Computed values

Crystal; Symmetry; Case; measured; Method; Remark; Result
monoclinic MnNb2O7; C2/c; -; -; derived from a Pourbaix diagram (r2SCAN+U, with tabulated energies of ions and oxides); -; maximum Pourbaix decomposition energy per Mn atom at pH 0 from 1.23 to 1.8 V 1.15 eV
rock-salt OTa; -; -; -; DFT-r2SCAN; -; formation energy per atom -1.0 eV/atom
rhombohedral Cl3W; R-3; element: W; -; PBEsol+U+V; -; "average Hubbard interaction ⟨U⟩ by the linear-response (LR) method 3.13 eV; mean linear-response V (metal–ligand) 0.21 eV; d-projected weight at the valence-band maximum (VBM) within PBEsol+U+V 59 %"
tetragonal Pd4Pt2Sr3Zn6; I4/mmm; -; -; r2SCAN+rVV10; -; bulk modulus 92 GPa
tetragonal AlNb2V; P42/mmc; -; -; DFT-r2SCAN; -; "maximum local magnetic moment 1.59 μ_B; magnetization 0.00 T; absolute spin polarisation at the Fermi level 0.0 %; energy of the lowest non-ferromagnetic order relative to the ferromagnetic state -32 meV per magnetic atom"
trigonal LiMgN2Zr; P3m1; -; -; DFT-r2SCAN; -; net magnetization 0.0 μ_B/atom
PbB6O4N4; C2; -; -; DFT-r2SCAN; -; bulk modulus 86 GPa
tetragonal AgAsIn2Se2; I-4m2; -; -; r2SCAN+rVV10; -; formation energy per atom -0.4 eV/atom
monoclinic Mn3N5PV; P21; -; -; DFT-r2SCAN; -; "maximum local magnetic moment 3.76 μ_B; magnetization 0.00 T; energy of the lowest non-ferromagnetic order relative to the ferromagnetic state -216 meV per magnetic atom"
tetragonal BrF5Rb2Si; P4/nmm; -; -; DFT-r2SCAN; -; r2SCAN electronic dielectric constant 2.07
orthorhombic BiBrSe; Pnma; -; optical gap 1.5 eV (light polarised E parallel to c); DFT-HSE06; -; theoretical bandgap energy 2.2 eV
cubic FeO6SbSr2; Fm-3m; -; -; r2SCAN+rVV10; -; net magnetization 0.0 μ_B/atom
hexagonal BIr; P63/mmc; -; -; DFT-r2SCAN; -; net magnetization 0.0 μ_B/atom
K2PdP2; Cmcm; -; -; r2SCAN+rVV10; -; net magnetization 0.1 μ_B/atom
cubic IK3O; Pm-3m; -; -; DFT-PBE; -; net magnetization 0.0 μ_B/atom
monoclinic Cl5Cr2Cs2F; Cc; -; -; r2SCAN+U; -; formation energy per atom -2.0 eV/atom
Sc2RhPb; Fm-3m; -; -; DFT-PBEsol; -; V/N 20 Å³ per atom
OsSbAs; P212121; -; -; DFT-r2SCAN; -; bulk modulus 156 GPa
orthorhombic MnO3Ru; Pnma; -; -; r2SCAN+U; -; "mass density 6.52 g/cm^3; DOS(EF) 0.255 per eV per atom"
orthorhombic Ga7ZnZr2; Immm; -; -; DFT-PBE; -; formation energy per atom -0.4 eV/atom
guyanaite (CrHO2); Pmn21; -; bulk modulus 191 GPa (300 K, synchrotron X-ray diffraction to 6.2 GPa); DFT-PBE; -; bulk modulus 162 GPa
cubic Cl6Cs2PTl; Fm-3m; -; -; DFT-r2SCAN; -; net magnetization 0.0 μ_B/atom
orthorhombic B12Ta5; Immm; NM calculation; -; DFT-PBE; -; formation energy per atom -0.7 eV/atom
orthorhombic O4TiV2; Imma; -; -; r2SCAN+U; -; formation energy per atom -2.6 eV/atom
orthorhombic F6Fe2Rb; Fmmm; -; -; r2SCAN+U; -; "maximum local magnetic moment 3.83 μ_B; magnetization 0.00 T; absolute spin polarisation at the Fermi level 0.0 %"
MgV2O4; P1; -; MgV2O4 (magnesiocoulsonite, Fd-3m): density 4.31 g/cm³; r2SCAN+U; -; "mass density 4.23 g/cm^3; decomposition energy (negative if stable) 38 meV per atom"
Fe2VSi; Fm-3m; no spin; -; DFT-r2SCAN; -; formation energy per atom -0.3 eV/atom
Sc2CoSi2; C2/m; -; -; DFT-r2SCAN; the magnetic order is undecided; "maximum local magnetic moment 0.65 μ_B; magnetization 0.02 T; absolute spin polarisation at the Fermi level 29 %; energy of the lowest non-ferromagnetic order relative to the ferromagnetic state 1 meV per magnetic atom"
monoclinic Br5Pd2Rb; C2/c; -; -; DFT-HSE06; -; theoretical Eg (direct) 1.82 eV
monoclinic Li4O6TcTi; C2/m; -; -; DFT-r2SCAN; -; "mass density 4.27 g/cm^3; E_coh 5.28 eV/atom"
rhombohedral ClCr2CuSe3; R-3m; -; -; r2SCAN+rVV10; -; formation energy per atom -0.8 eV/atom
defect chalcopyrite HgIn2Te4; -; -; volume 33.81 Å³/atom (diffraction); r2SCAN+rVV10; -; V/N 35 Å³ per atom